DFT results

In3AlF6 (Immm) by HSEsol => calculated direct band gap 3.87 eV, density 4.59 g cm⁻³, formation energy with respect to competing phases 128 meV/atom
ferberite (iron(II) tungstate) (P2/c) by r2SCAN+U => volume 11.3 Å^3/atom [measured: volume 11.66 Å³/atom (diffraction)]
B$_5$AsP$_4$ (C222$_1$) by r2SCAN+rVV10 => bulk modulus 166 GPa
MnHfO$_3$ (R3c) by r2SCAN+U => frequency of the lowest Γ-point optical mode 125 cm⁻¹
Ta$_4$Ir$_5$Ga (P2/m) by DFT (r2SCAN) => bulk modulus 277 GPa
K$_2$SbOF$_5$ (P4nc) by r2SCAN+rVV10 => elastic shear modulus 8 GPa, Young's modulus 20 GPa
YIn2(BO3)3 (C2/c) by hybrid DFT (HSE06) => magnetic moment 0.00 μ_B/atom
Ta$_2$WO$_8$ (Cmm2) by hybrid DFT (HSE06) => calculated direct band gap 3.24 eV